Simulation summary

compound, space group, system, method, remark, result, measured
Sr₂(VO)₃(SeO₃)₅, #62, -, SCAN, -, cell volume per atom 14.3 Å³ per atom, "volume 14.57 Å³/atom (293 K, diffraction)"
MnP-type platinum monogermanide, #62, -, "MACE-MPA-0 (a learned potential that was trained on PBE), at its own relaxed structure and not DFT's", -, cell volume per atom 16.8 Å³ per atom, volume 16.08 Å³/atom (diffraction)
tetragonal CsPb2Br5, I4/mcm, -, hybrid DFT (HSE06), -, theoretical smallest direct gap 4.23 eV, -
dimorphite (tetraarsenic trisulfide), -, -, vdW-DF-cx, -, K_0 10 GPa, "bulk modulus 17 GPa (dimorphite, static compression)"
iron disilicide, #64, -, revPBE+D3, -, longitudinal elastic wave velocity 8.77 km/s; transverse elastic wave velocity 5.33 km/s; T_Debye 768 K, "Debye temperature 630 K (0 K, calorimetric, heat capacity)"
sodium sulphite, #147, -, DFT (r2SCAN), -, a-axis length 5.450 Å; length of lattice vector c 6.051 Å, "a = 5.459, c = 6.179 Å (single crystal, X-ray diffraction)"
barium zinc fluoride, #36, -, RPBE, -, cell volume per atom 16.6 Å³ per atom, "volume 14.85 Å³/atom (295 K, diffraction)"
Ni3P, I-4, -, AM05, -, formation energy -0.54 eV/atom, "formation enthalpy -0.5187 eV/atom (298 K, relative to white phosphorus)"
fluorite-type strontium chloride, #225, -, LAK, -, G (polycrystalline average) 16.3 GPa; orientation-averaged Young's modulus 43.3 GPa; Poisson's ratio (polycrystalline average) 0.329; elastic stiffness c11 79.6 GPa; elastic stiffness c12 23.4 GPa; elastic stiffness c13 23.4 GPa, "shear modulus 16.1 GPa (fluorite), Poisson's ratio 0.327 (fluorite, single crystal, 298 K, isotropic Hill average from single-crystal elastic constants, Brillouin scattering), C11 70.2 GPa (195 K, ultrasonic pulse echo), C12 16 GPa (fluorite, single crystal, 300 K, ultrasonic)"
Zn₂MoO₄(SeO₃), #4, structure relaxed at the r²SCAN level, "G₀W₀@r²SCAN, plus r²SCAN's shift by spin-orbit coupling", -, theoretical smallest direct gap 6.25 eV, -
ferrous bromide, #164, -, revTPSS, in its own antiferromagnetic order, net magnetic moment μ 0.00 μB/atom, "saturation moment per atom 1.416 μB (in a saturating field, 4.2 K, magnetization above the metamagnetic transition at 3.15 T)"
gallium(III) bromide, #14, -, DFT (r2SCAN), -, a-axis length 9.022 Å; b lattice parameter 5.789 Å; length of lattice vector c 11.230 Å, -